First-principles data

| Formula | Symmetry | Case | Theory | Remark | Result | experimental value |
|---|---|---|---|---|---|---|
| RhMg4Ca | Pmma | neutral magnesium monovacancy (5-fold site), 24-atom supercell | PBEsol | - | average DOS within approximately ±0.4 eV of the Fermi level 0.530 states/eV per atom | - |
| Pt5Ru(101) surface | P4/mmm | 8.0 Å thick film | rev-vdW-DF2 | - | average DOS within approximately ±0.2 eV of the Fermi level 1.542 states/eV per atom | - |
| Al2Os(110) surface | I4/mmm | 8.9 Å thick film | PBEsol | - | surface formation energy 2.2 J/m2 | - |
| SnZnCo | Ama2 | - | HSE06 | - | calculated band-gap energy 0.0 eV | - |
| Hf2GeAs3 | P-4m2 | neutral arsenic monovacancy (8-fold site), 24-atom supercell | LDA | - | average DOS within approximately ±0.4 eV of the Fermi level 0.367 states/eV per atom | - |
| Mg5ZnGa6 | Immm | (001) surface, 19.0 Å film | r²SCAN | - | average nearest-neighbour interatomic distance 2.873 Å; film thickness measured between the outermost atomic centers 17.24 Å; minimum nearest-neighbour distance 2.781 Å | - |
| Al3Co4Fe(110) surface | P4/mmm | 4.0 Å thick film | PBEsol | - | average nearest-neighbour interatomic distance 2.406 Å; film thickness measured between the outermost atomic centers 2.441 Å; minimum nearest-neighbour distance 2.315 Å | - |
| CaK2Br4 | - | slab model of the (100) surface, approximately 12 Å thick, indexed in the ordered unit cell, with Cl on the outermost Br sites | PBEsol | - | calculated minimum direct band gap 4.300 eV | - |
| pyrochlore indium germanate | - | sodium at the germanium position, 1 out of 8 | HSE06 | - | calculated widest gap in the density of states around E_F 1.441 eV; calculated ε(lowest unoccupied) − ε(highest occupied) 0.411 eV; total spin moment per cell 3 Bohr magnetons; maximum atom-resolved spin moment 0.452 Bohr magnetons | undoped In2Ge2O7 (C2/m): band gap = 4.43 eV |
| Al4BaS7 | Pmn2_1 | - | HSE06 | - | lattice parameter a 14.98 Å; b-axis length 6.264 Å; lattice constant c 5.916 Å | a = 14.814, b = 6.218, c = 5.891 Å (293 K, diffraction, on the paper's own axes) |
| In4PAs3 | Pmn21 | neutral As vacancy (site 2 of 3), 32-atom cell, from the pure elements | HSE06 | doubtful: it includes the strain energy of another functional's geometry | formation enthalpy 3.0 eV | - |
| Zn2CuBa(11-20) surface | R-3m | 8.5 Å thick film | HSE06 | - | work function φ 2.8 eV | - |
| YSc2In2N5 | I4/mmm | - | r²SCAN | - | lattice parameter a 3.300 Å; lattice constant c 23.28 Å; theoretical density 6.269 g/cm3; average nearest-neighbour interatomic distance 2.258 Å; minimum nearest-neighbour distance 2.194 Å | - |
| tellurium trioxide (TeO3) | R-3c | germanium at the tellurium position, 1 out of 8 | HSE12s | - | calculated widest gap in the density of states around E_F 1.651 eV; calculated ε(lowest unoccupied) − ε(highest occupied) 0.888 eV; total spin moment per cell 2 Bohr magnetons; maximum atom-resolved spin moment 0.286 Bohr magnetons | undoped TeO3 (R-3c): band gap = 3.1 eV (reanalysis of a published diffuse reflectance spectrum) |
| ordered In0.5Al0.5S | Ima2 | germanium at the aluminum position, 1 out of 8 | LDA | doubtful: it includes the strain energy of another functional's geometry | substitution energy E_sub 3.0 eV | - |
| Ge4SeTe3 | Pm | - | HSE06 | doubtful | calculated band-gap energy 0.5 eV | - |
| CeCoGe3 | - | (100) film, about 11 Å thick, with Y for the outermost Ce | SOGGA | - | maximum atom-resolved spin moment 0.264 Bohr magnetons | - |
| Ti2HfScSb2(100) surface | I4mm | 9.9 Å thick film | PBEsol | - | average DOS within approximately ±0.2 eV of the Fermi level 1.183 states/eV per atom | - |
| barium cobaltite (BaCoO3) | Cmcm | (100) surface plane, 5.7 Å thick film | r²SCAN+rVV10 | - | IP 3.9 eV | - |
| Bi2Se2Te | - | sulfur at the selenium position (3-fold site) in a sheet, 12.5% S-doped | HSE06 | doubtful | IP 5.8 eV | - |
| MnNb2Si2 | P4/mbm | - | MACE-MPA-0 (machine-learned potential) | not the ground state | B_0 138 GPa | - |
| NbHf4S10 | C2/m | antimony at the sulfur position (site 3 of 5), 1 out of 30 | r²SCAN+D3(BJ) | doubtful: the cells may differ in a second way, such as a distortion that only some of them made, so their differences needn't come from the stated change | substitution energy E_sub 2.7 eV | - |
| CrRaS2 | P4/nmm | selenium at the sulfur position (6-fold site), 1 out of 16 | PBEsol | - | average DOS within approximately ±0.4 eV of the Fermi level 0.230 states/eV per atom; spin polarization near E_F 67.77 %; total spin moment per cell 31.81 Bohr magnetons; maximum atom-resolved spin moment 3.331 Bohr magnetons | - |
| tungsten dioxide (WO2) | Fm-3m | (110) surface plane, 8.6 Å thick film | HSE06 | - | calculated band-gap energy 0.0 eV | - |
| Co2FeAl | Fm-3m | Zn substituting for Co, 1 in 16 | PBEsol+DMFT | - | largest persistent d-electron local moment in the paramagnet 2.544 Bohr magnetons; largest instantaneous d-shell magnetic moment 2.758 Bohr magnetons | - |
| ordered Hf0.5Zr0.5S1.25Se0.75 | Pm | neutral selenium monovacancy (site 3 of 3), 24-atom supercell | r²SCAN+D3(BJ) | - | mean outward displacement of first-shell atoms from the defect site 0.051 Å; maximum displacement of a host atom from its unrelaxed position 0.123 Å | - |
| Al4CuRh3La2 | P-4m2 | platinum at the rhodium position (4-fold site), 1 out of 12 | HSE06 | - | substitution energy E_sub -0.5 eV | - |
| Bi6In8Mg | R-3 | - | LDA | - | average DOS within approximately ±0.4 eV of the Fermi level 0.413 states/eV per atom | - |
| Fe2SrPAs | I4mm | tin at the arsenic position, 1 out of 5 | PBEsol+DMFT | - | largest persistent d-electron local moment in the paramagnet 0.316 Bohr magnetons; largest instantaneous d-shell magnetic moment 1.754 Bohr magnetons | - |
| VMgO3 | Cmcm | - | r²SCAN+rVV10 | - | calculated widest gap in the density of states around E_F 2.028 eV; calculated ε(lowest unoccupied) − ε(highest occupied) 1.805 eV | - |
| Ti8C5 | R-3m | S substituting for C (site 3 of 3), 1 in 10 | MS1 | doubtful: the average over energy may be far from the value at the Fermi level itself, and can even change the other way | average DOS within approximately ±0.4 eV of the Fermi level 0.471 states/eV per atom | - |
| AlAu | Pnma | thallium at the aluminum position, 25% Tl-doped | PBEsol | - | average DOS within approximately ±0.4 eV of the Fermi level 0.259 states/eV per atom | - |